| formula | space group | functional | result | experimental value |
|---|---|---|---|---|
| ordered W0.75Mo0.25S2 | No. 187 | MN12-SX | calculated electronic band gap 1.3 eV | W0.75Mo0.25S2 (alloy, P63/mmc): optical gap = 1.9 eV (1 layer, reflectance contrast at room temperature) |
| SrSnS2 | R-3m | hybrid DFT (HSE06) | ρ_calc 4.248 g cm⁻³; average nearest-neighbor distance 2.971 angstrom; length of lattice vector a 4.208 angstrom; lattice parameter c 20.68 angstrom; average nearest-neighbor distance at the 6-coordinate Sn site 2.964 angstrom | - |